ZrSi (Cmmm), on the lattice of TiSi | DFT-PBEsol | density of states within about 0.2 eV of the Fermi level 0.328 states/eV per atom | mean Fermi velocity 7.826 10⁵ m/s | shear modulus (Hill average) 106.6 GPa | Young's modulus (Hill average) 282.2 GPa | Poisson's ratio (Hill average) 0.324 | longitudinal speed of sound in a polycrystal 7.652 km/s
C4H12Br4FeAs (F-43m), +4.5% shear strain between [001] and [110] | r2SCAN+rVV10 | hole mass (harmonic mean over directions) 1.248 m_e | largest spin moment on one atom 3.860 μB
CaK₂I₄ (C2/m), lattice parameters set to CaTl₂I₄ values | DFT-PBEsol | bulk modulus 13 GPa
Pb₂CdBeTe₄ (P3m1) | DFT-HSE06 | energy of formation -0.3 eV per atom
Ba₃FeSn₂O₉ (P3̄m1), uniaxially strained by +1.6% along [112̄0] | DFT-HSE06 | net moment 0.3 μB per atom
Ca₂RuPtO₆ (C2/m) | r2SCAN+rVV10 | calculated band gap 0.0 eV
Mo₂N (dimolybdenum nitride) (I4₁/amd) | MACE-MPA-0 (machine-learned potential) | volume 12 Å³ per atom [lab value: volume 11.76 Å³/atom (diffraction)]
Ga₂Si₂Se₇ (C2/m) | SevenNet-0 (machine-learned potential) | energy of formation -0.3 eV per atom
In2Cu2BiSb (P-4m2), at 2 GPa | PET-MAD-S 1.6 (machine-learned potential) | volume 22 Å³ per atom
Ge2C3 (C2/m) | MS0 | calculated smallest direct gap 1.327 eV
CCl3F3Ge (C2/m), +3% uniaxial strain along [100] | HSE06+D3 | lattice constant a 12.51 Å | lattice constant b 9.338 Å | lattice constant c 6.394 Å | density 2.208 g/cm³ | mean distance to the nearest neighbour 1.713 Å | shortest distance from F to its first shell of neighbours 1.341 Å
Hf₃Ta₃Si₄ (Amm2) | DFT-r2SCAN | density of states within about 0.2 eV of the Fermi level 0.281 states/eV per atom